{"compound": "LaRu4P12", "space_group": "Im-3", "method": "SCAN", "E_f [eV atom⁻¹]": -0.76}
{"compound": "θ-Fe4Al13", "space_group": "C2/m", "method": "r²SCAN+rVV10", "E_f [eV atom⁻¹]": -0.21}
{"compound": "A15 Nb3Sn", "space_group": "Pm-3n, #223", "method": "DFT-PBEsol", "mean atomic volume [Å³/atom]": 18.2, "measured": "volume = 18.49 Å³/atom (diffraction)"}
{"compound": "CsCl-type LaAg", "space_group": "Pm-3m, #221", "method": "r²SCANh", "mean atomic volume [Å³/atom]": 28.0, "measured": "volume = 26.58 Å³/atom (diffraction)"}
{"compound": "ferroelectric LiTaO3", "space_group": "R3c", "system": "on the r2SCAN structure", "method": "B3LYP", "calculated minimum direct band gap [eV]": 5.75, "measured": "smallest direct gap = 4.9 eV (298 K)"}
{"compound": "B2 NiGa", "space_group": "Pm-3m, #221", "method": "HSE06+D3", "E_f [eV atom⁻¹]": -0.55, "measured": "formation enthalpy = -91 kJ/mol, or -0.47 eV/atom (B2)"}
{"compound": "B1 RbCl", "method": "HSEsol", "E_f [eV atom⁻¹]": -2.09, "measured": "formation enthalpy = -430.4 kJ/mol, or -2.23 eV/atom (rock-salt, 298 K)"}
{"compound": "LiYF4", "space_group": "I41/a", "system": "on the r2SCAN structure", "method": "B3LYP", "calculated band gap [eV]": 10.58, "measured": "band gap = 10.3 eV (scheelite, single crystal)"}